Computed values

| compound | symmetry | system | functional | remark | highest optical phonon frequency at Γ [cm-1] | experimental value |
|---|---|---|---|---|---|---|
| KInO2 | P63/mmc | +2% biaxial strain in the (11-20) plane, other dimensions held | PBEsol | without LO-TO splitting | 476 | - |
| Hf2Ti2SSe7 | P3m1 | +2% biaxial strain in the (0001) plane, other dimensions held | r2SCAN+D3(BJ) | without LO-TO splitting | 309 | - |
| rhombohedral BaBiO3 | No. 148 | - | SevenNet-l3i5 (machine-learned potential) | without LO-TO splitting | 457 | BaBiO3 (monoclinic distorted perovskite, C2/m): highest zone-centre phonon 570 cm⁻¹ (Raman scattering) |
| Cu1 In1 Mg1 Rh1 | No. 47 | - | HSE06 | without LO-TO splitting | 274 | - |
| Ge1 Mg1 Te2 | No. 166 | - | r2SCAN | without LO-TO splitting | 210 | - |
| Te2 Zr1 | No. 166 | - | rVV10 | without LO-TO splitting | 200 | - |
| K4HClBr2 | P2/m | +2.25% biaxial strain in the (001) plane | r2SCAN | without LO-TO splitting | 473 | - |
| NiCu2Sn2 | P-6m2 | on the lattice of PdCu2Sn2 | PBEsol | without LO-TO splitting | 199 | - |
| Sr2IrPtIn4 | Amm2 | on the lattice of Sr2CoIrIn4 | PBEsol | without LO-TO splitting | 165 | - |
| TlAlPAs | P-4m2 | - | r2SCAN | without LO-TO splitting | 396 | - |
| FePbF6 | R-3 | on the lattice of FeSnF6 | PET-OMat-S (machine-learned potential) | without LO-TO splitting | 456 | - |
| B4 Ni1 | No. 166 | under biaxial strain of -2% in the (0001) plane | r2SCAN | without LO-TO splitting | 978 | - |